TiMoAl6 in P4/mmm (-1% uniaxial strain along [001]) was studied in DFT-LDA, where its calculated Eg equals 0.00 eV.

PdPtTe4 in No. 14 (uniaxial [001] strain of -2.4%) was studied in r2SCAN meta-GGA, where its strain-induced change in total energy equals 3.659 meV atom⁻¹ and its σ (uniaxial, tension positive) equals -2.131 GPa.

Within rev-vdW-DF2, α-MoO3 (uniaxial [100] strain of -1%) is found to have a longest Mo bond length in the first coordination shell of 1.948 Å and a mean lateral strain ε_lat of 0.089 %.

B2TaNbO8 in I-4m2 (+2% uniaxial strain along [110], other dimensions held) was studied in DFT (PBEsol), where its harmonic average of the effective mass of holes over crystal directions equals 1.767 m0.

L12 AuPd3 in No. 221 (+2% equibiaxial strain in (110)) was studied in r2SCAN meta-GGA (remark: without LO-TO splitting), where its highest optical phonon frequency at Γ equals 195 1/cm.

rutile VO2 in P42/mnm was studied in DFT (PBEsol), where its DOS at EF equals 0.486 states/eV per atom, its spin polarization around the Fermi energy equals 99.93 % and its largest local spin magnetic moment μ_spin equals 1.187 μB.

Within CHGNet 0.3.0 (machine-learned potential), δ-NbN (remark: doubtful: the cell's symmetry or starting geometry may have kept it from a lower structure) is found to have a cell volume per atom of 11.0 Å3/atom. When NbN (Fm-3m) is measured, the volume is 10.57 Å³/atom (diffraction).

Within MACE-MPA-0 (machine-learned potential), SnZn2GeO6 in No. 146 (remark: without LO-TO splitting) is found to have a highest optical phonon frequency at Γ of 665 1/cm.

Within DFT (PBEsol), SnCdSeTe in No. 156 is found to have a cell volume per atom of 32.5 Å3/atom.

Within DFT (PBEsol), tetragonal PbTiO3 in P4mm (-1.5% uniaxial strain along [001]) is found to have a calculated minimum vertical band gap of 2.221 eV.

B2 AlNi in No. 221 was studied in PET-OMAD-S (machine-learned potential), where its VRH shear modulus G equals 61.54 GPa, its polycrystalline Young's modulus (Hill) equals 163.1 GPa, its E − E(CuPt-type) equals -231.8 meV atom⁻¹, its Poisson's ratio (Voigt–Reuss–Hill average) equals 0.325, its longitudinal sound velocity vl (polycrystalline) equals 6.262 km s⁻¹ and its polycrystalline transverse sound velocity equals 3.186 km s⁻¹. As measured, it has a shear modulus of 70 GPa (single crystal, aggregate average of measured single-crystal constants), a Young's modulus of 190 GPa and a Poisson's ratio of 0.31 (CsCl type (B2)).

Sc3SnC in Pm-3m (on the lattice of Sc3AlC) was studied in DFT (PBEsol), where its bulk elastic modulus equals 113 GPa.

Sn3HfO8 in No. 12 (+1.6% equibiaxial strain in (001)) was studied in DFT (PBE), where its harmonic average of the effective mass of holes over crystal directions equals 1.701 m0.

Within DFT (PBEsol), VN in No. 186 is found to have a D_calc of 5.191 g/cm³, a mean NN distance of 1.851 Å, a lattice constant a of 2.968 Å, a unit-cell edge length c of 5.446 Å and a min. NN distance for V of 1.851 Å. In experiments on VN (B1 rock-salt, Fm-3m), the density is 6.04 g/cm³ (directly measured, not X-ray).

GdCo5 in P6/mmm (-4.5% uniaxial strain along [0001]) was studied in DFT (PBE), where its mean lateral strain ε_lat equals 2.092 %.

Within MACE-MPA-0 (machine-learned potential), CuAu-I-type Ga2AsSb is found to have an elastic constant C44 of 39.05 GPa, a Poisson's ratio (Voigt–Reuss–Hill average) of 0.271, a calculated Vickers hardness (empirical relation) of 4.145 GPa, a longitudinal sound velocity vl (polycrystalline) of 4.093 km s⁻¹, a polycrystalline transverse sound velocity of 2.293 km s⁻¹ and a Debye temperature (elastic) of 254.1 K.

HfAsI in No. 156 (-2% equibiaxial strain in (0001)) was studied in PBE+D3(BJ), where its perpendicular strain ε⊥ along the (0001) normal equals 0.720 %.

rutile HfO2 in No. 136 was studied in SevenNet-0 (machine-learned potential), where its bulk elastic modulus equals 195 GPa. Experimentally, HfO2 (PbCl2 type, Pnma) has a bulk modulus of 340 GPa.

CuCo2 in No. 123 was studied in WC, where its DOS near EF (about ±0.2 eV) equals 1.463 states/eV per atom, its Fermi velocity averaged over the Fermi surface equals 2.345 10⁵ m/s, its spin polarization around the Fermi energy equals -80.24 % and its largest local spin magnetic moment μ_spin equals 1.780 μB.

InMg5 in No. 155 was studied in PET-OMAD-S (machine-learned potential), where its cell volume per atom equals 22.2 Å3/atom.

Within DFT-LDA, Ti2N2O in No. 36 is found to have a cell volume per atom of 15.9 Å3/atom.

Sn2PbBaO6 in No. 123 (uniaxial [001] strain of +1%) was studied in DFT (PBE), where its electron effective mass equals 0.21 m0.

fcc Pt was studied in r2SCAN meta-GGA, where its DOS near EF (about ±0.2 eV) equals 1.760 states/eV per atom, its Fermi velocity averaged over the Fermi surface equals 4.318 10⁵ m/s, its VRH shear modulus G equals 53.57 GPa, its polycrystalline Young's modulus (Hill) equals 150.8 GPa, its elastic constant C11 equals 331.5 GPa and its elastic constant C12 equals 242.6 GPa. In experiments on it, the shear modulus is 63 GPa, the Young's modulus is 173 GPa (fcc, 293 K), the C11 is 346.7 GPa (fcc, 298 K) and the C12 is 250.7 GPa (single crystal, 300 K).

Within DFT (PBE), Lu3Fe11C4 in P6/mmm is found to have a largest local spin magnetic moment μ_spin of 2.530 μB.